Computed values

α-germanium(II) telluride; AM05; V/N: 26.4 Å3/atom [experimental value: GeTe (Fm-3m): volume 27.16 Å³/atom (diffraction)]
EuPd2Si2 (space group I4/mmm); HSE06+D3; V/N: 17.1 Å3/atom
monoclinic europium orthophosphate; RPBE; V/N: 13.0 Å3/atom [experimental value: volume 11.57 Å³/atom (diffraction)]
orthorhombic perovskite samarium scandium oxide; r²SCAN+rVV10; V/N: 12.6 Å3/atom [experimental value: volume 12.70 Å³/atom (diffraction)]
nickel hexathiohypodiphosphate (space group C2/m, no. 12); HSE06; V/N: 21.4 Å3/atom
rock-salt lead monoselenide (space group Fm-3m, no. 225); OFR2; V/N: 28.4 Å3/atom [experimental value: volume 28.71 Å³/atom (diffraction)]
NaCl-type caesium hydride; SCAN; V/N: 32.0 Å3/atom [experimental value: volume 32.40 Å³/atom (diffraction)]
zinc-blende beryllium selenide (space group F-43m, no. 216); AM05; V/N: 17.0 Å3/atom
Th3Si2 (space group P4/mbm); vdW-DF-cx; V/N: 25.0 Å3/atom [experimental value: volume 25.50 Å³/atom (diffraction)]
tetragonal potassium acid fluoride; rVV10; V/N: 13.3 Å3/atom [experimental value: volume 13.68 Å³/atom (diffraction)]
alpha-anhydrous sodium tetraborate (space group P-1, no. 2); r2SCAN; V/N: 11.3 Å3/atom [experimental value: volume 11.34 Å³/atom (298 K, diffraction)]
B27 titanium monosilicide; PBEsol; V/N: 14.5 Å3/atom
CrB-type nickel monoboride; r2SCAN; V/N: 7.9 Å3/atom [experimental value: volume 8.02 Å³/atom (diffraction)]
W (space group Im-3m); BLYP; V/N: 16.7 Å3/atom [experimental value: volume 15.85 Å³/atom (298 K, diffraction)]
FeB-type PtY (space group Pnma, no. 62); rev-vdW-DF2; V/N: 21.9 Å3/atom
SnMnPd₂ (space group Fm-3m, no. 225); r²SCAN+D3; V/N: 16.0 Å3/atom [experimental value: volume 16.25 Å³/atom (diffraction)]